{"formula": "YSc4", "sg": "I4/mmm", "xc": "MVS", "electronic DOS in a window of about ±0.2 eV centered on the Fermi energy [states/eV per atom]": 1.693}
{"formula": "BaCaTe2", "sg": "R3m", "xc": "PBEsol", "formation energy per atom [eV atom⁻¹]": -1.66}
{"formula": "WTaAl2", "sg": "Cmmm", "xc": "MS1", "electronic DOS in a window of about ±0.2 eV centered on the Fermi energy [states/eV per atom]": 0.592, "Fermi-surface average of v_F [10⁵ m/s]": 5.443}
{"formula": "Sr2Ca2Sb2S", "sg": "I4/mmm", "xc": "r²SCAN", "average electron effective mass [m0]": 0.28}
{"formula": "GeZr2S3Se3", "sg": "P3m1", "case": "-0.75% biaxial strain in the (10-10) plane", "xc": "rVV10", "strain energy E_s [meV atom⁻¹]": 0.593, "average in-plane stress (tensile positive) [GPa]": -0.584}
{"formula": "SrCaCu4Si4", "sg": "Cmmm", "xc": "LDA", "formation energy per atom [eV atom⁻¹]": -0.45}
{"formula": "MgSn2S2Se", "sg": "Immm", "xc": "SevenNet-l3i5 (machine-learned potential)", "formation energy per atom [eV atom⁻¹]": -0.69}
{"formula": "BeO", "sg": "I4/m", "xc": "PBEsol+D3(BJ)", "calculated E_g [eV]": 6.48, "expt.": "BeO (P63mc): band gap 10.6 eV"}
{"formula": "MgPbF6", "sg": "Fm-3m", "xc": "mBEEF", "remark": "doubtful", "directionally averaged hole effective mass (harmonic mean) [m0]": 3.115}
{"formula": "monoclinic HfO2", "sg": "P21/c", "xc": "PET-OMAD-S (machine-learned potential)", "V/N [Å3/atom]": 11.3, "expt.": "volume 11.53 Å³/atom (diffraction)"}
{"formula": "HfGe5N8", "sg": "F-43m", "xc": "r²SCAN", "average electron effective mass [m0]": 0.20}
{"formula": "LuHfN", "sg": "P-6m2", "case": "on the lattice of ScHfN", "xc": "r2SCAN+SOC", "electronic DOS in a window of about ±0.2 eV centered on the Fermi energy [states/eV per atom]": 0.332}
{"formula": "Mg2HgZn2Se5", "sg": "R3m", "xc": "PET-OMat-S+D3(BJ) (machine-learned potential)", "remark": "without LO-TO splitting", "highest-frequency Γ mode without LO–TO splitting [cm^-1]": 328}
{"formula": "Ca3TaO4", "sg": "P2/c", "xc": "HISS", "remark": "doubtful: a missing or small moment may come from starting with too little spin, or none", "calculated E_g [eV]": 0.00}
{"formula": "FeSi4", "sg": "Fmmm", "xc": "LDA+SOC", "electronic DOS in a window of about ±0.4 eV centered on the Fermi energy [states/eV per atom]": 0.363}
{"formula": "ScGaAl3N5", "sg": "Imm2", "xc": "PBEsol", "minimum optical phonon frequency ω_min at the Γ point (imaginary modes negative) [cm^-1]": 126.8, "⟨ε_∞⟩": 5.426, "zero-frequency electronic refractive index (directional average)": 2.329}
{"formula": "Ba2PdCuSb2", "sg": "P-6m2", "xc": "HSE06", "bulk modulus [GPa]": 50}
{"formula": "HfTaIr2", "sg": "Pm", "xc": "SevenNet-l3i5 (machine-learned potential)", "remark": "without LO-TO splitting", "highest-frequency Γ mode without LO–TO splitting [cm^-1]": 152}
{"formula": "TiNbAl4", "sg": "F-43m", "case": "on the lattice of LuNbAl4", "xc": "HSE06", "calculated E_g [eV]": 0.00}
{"formula": "SnHfSSe3", "sg": "P3m1", "xc": "r2SCAN+D3(BJ)", "formation energy per atom [eV atom⁻¹]": -1.03}
{"formula": "Be4SO3", "sg": "Amm2", "case": "-1% biaxial strain in the (001) plane", "xc": "r²SCAN", "V/N [Å3/atom]": 8.8}
{"formula": "ZrS3", "sg": "P21/m", "xc": "rVV10", "minimum optical phonon frequency ω_min at the Γ point (imaginary modes negative) [cm^-1]": 76.19}
{"formula": "delafossite InCuO2", "sg": "R-3m", "xc": "PBEsol", "V/N [Å3/atom]": 13.7, "expt.": "volume 13.60 Å³/atom (diffraction)"}
{"formula": "Na2InAlS4", "sg": "I-4", "xc": "PBEsol", "directionally averaged hole effective mass (harmonic mean) [m0]": 0.738, "isotropic shear modulus μ (Hill approximation) [GPa]": 10.73, "E_Hill [GPa]": 28.96, "stiffness matrix element C11 [GPa]": 69.08, "stiffness matrix element C12 [GPa]": 28.40, "stiffness matrix element C13 [GPa]": 30.33}